Simulation summary

Compound, Symmetry, System, Theory, Remark, Computed band gap [eV], measured
calcite-type TiBO3, R-3c, -, TPSS, -, 0.00, -
scandium bismuth aluminum oxide (ScBi2AlO6), R3, -, HSE, -, 4.21, -
niobium boride (Nb2B), P-3m1, -, GGA-PBE, -, 0.00, -
chalcopyrite CuGaS2, -, under biaxial strain of +1.2% in the (100) plane, r²SCAN, -, 1.20, unstrained CuGaS2 (I-42d): band gap 2.4 eV
NbSbBr, P3m1, -0.5% biaxial strain in the (0001) plane, AM05, -, 0.00, -
MoSSe, -, sheet, GGA-PBEsol, -, 1.55, -
NiCuZn2, Pmmm, -2.4% biaxial strain in the (010) plane, GGA-PBE, -, 0.00, -
B8 BaO, -, "-2.4% strain along the [1-100] axis, no transverse cell relaxation", GGA-PBEsol, -, 2.40, unstrained BaO (Fm-3m): band gap 4.2 eV (single crystal)
barium strontium hafnium oxide (Ba2SrHf3O9), Cmmm, -, GGA-PBEsol, -, 3.54, -
lanthanum tantalum oxide (LaTaO4), P-4m2, -, r²SCAN, -, 2.42, -
TiSiC2, P3m1, under biaxial strain of +2% in the (0001) plane, HSE06+D3(BJ), -, 2.02, -
Rb4TiPtBr12, P-3m1, +1.6% biaxial strain in the (0001) plane, HSE, -, 2.44, -
Ga5AlP6, P3m1, -, HSE06@PBE, -, 2.14, -
InAlO3, R3c, +3% biaxial strain in the (11-20) plane, HSE, -, 3.90, -
lithium tantalum niobium oxide (Li2TaNbO6), R3, +2.25% biaxial (10-10) strain at constant perpendicular cell length, HSE06@PBE, -, 6.02, -
ordered In0.5Ga0.5N, P3m1, uniaxial strain ∥ [11-20]: -0.5%, LAK, -, 1.00, "In0.5Ga0.5N (alloy, wurtzite, P63mc): band gap 1.75 eV (film, 295 K, optical absorption)"
rutile HfO2, P42/mnm, -, LDA+U, -, 3.89, HfO2 (amorphous): band gap 5.7 eV (electron energy loss spectroscopy)
niobium titanium oxide (Nb3TiO8), P2/m, uniaxial strain ∥ [001]: -0.75%, LDA, -, 0.00, -
FeCo2PtNi4, P4mm, -, GGA-PBE, -, 0.00, -
NbAs2, I4/mmm, -, LDA, -, 0.00, "NbAs2 (C2/m): band gap 0 eV (a metal, no gap)"
CdSnO2, P4/nmm, at 0.5 GPa, optB88-vdW, -, 1.09, -
scandium gallium oxide (ScGaO3), R3c, -, GGA-PBE, -, 3.50, -
zinc indium aluminum oxide (Zn3InAlO6), R3m, -, HSE03, -, 2.87, -
ordered In0.25Ga0.75N, P63mc, -, GGA-PBEsol, -, 1.12, "In0.25Ga0.75N (alloy, P63mc): band gap 2.55 eV (film, 105 nm, 295 K, optical transmission)"
zinc tin oxide (ZnSnO2), Pm, -, r²SCAN, -, 0.54, -
potassium scandium tin oxide (KScSn2O6), P4/mmm, fixed KYSn2O6 cell, PW91, -, 1.36, -
Ga3As2Bi, I-4m2, fixed Ga3As2Sb cell, PBE0, "doubtful: the run may have ended in a false, metastable or unconverged electronic or spin state", 0.00, -
YSeH, P-6m2, -2.4% uniaxial strain along [11-20], HSE06@PBE, -, 2.43, -
Zr5CN4, C2/m, under biaxial strain of -0.8% in the (100) plane, r²SCAN, -, 0.00, -
ordered CdS0.5Se0.5, P4/mmm, under biaxial strain of +1% in the (001) plane, GGA-PBEsol, -, 0.00, -
Ti-Mo compound TiMo, Cmmm, -, PBEsol+SOC, -, 0.00, -
HfZr3S8, P-43m, -, AM05, -, 0.88, -